First-principles data

compound & space group & method & elastic shear modulus [GPa] & Young's modulus [GPa] & observed \\
\hline
BeCo2O4 & Fd-3m & r2SCAN meta-GGA & 145 & 364 & - \\
SmVB4 & Pbam, #55 & r2SCAN meta-GGA & 191 & 439 & - \\
TaON & Pnma & r2SCAN meta-GGA & 175 & 450 & - \\
Zr12P13Se11 & Pmm2, #25 & r2SCAN meta-GGA & 31 & 75 & - \\
chalcopyrite-type LiPN2 & - & r2SCAN meta-GGA & 107 & 258 & - \\
Zr4P5Se3 & P4mm, #99 & r2SCAN+rVV10 & 64 & 162 & - \\
scheelite-type HfSiO4 & I41/a & r2SCAN+rVV10 & 126 & 327 & HfSiO4 (I41/amd): Young's modulus 297 GPa (powder, nanoindentation) \\
Ti2Fe3OsSi2 & R3m, #160 & r2SCAN meta-GGA & 158 & 394 & - \\
LiAlSi2N4 & I-4, #82 & r2SCAN meta-GGA & 134 & 329 & - \\
ScBe3AlC3 & R3m, #160 & r2SCAN meta-GGA & 168 & 388 & - \\
Hf2PON & P3m1, #156 & r2SCAN meta-GGA & 104 & 264 & - \\
wurtzite gallium nitride & P63mc, #186 & r2SCAN meta-GGA & 114 & 287 & shear modulus 118 GPa, Young's modulus 295 GPa (nanoindentation) \\
La3CuSnS7 & P63, #173 & r2SCAN meta-GGA & 27 & 71 & - \\
Cu3Ga4Al & R-3m, #166 & r2SCAN meta-GGA & 50 & 128 & - \\
PtSi39 & I-4, #82 & r2SCAN meta-GGA & 49 & 125 & - \\
Nd2ZnTiO6 & P21/c, #14 & r2SCAN meta-GGA & 74 & 196 & - \\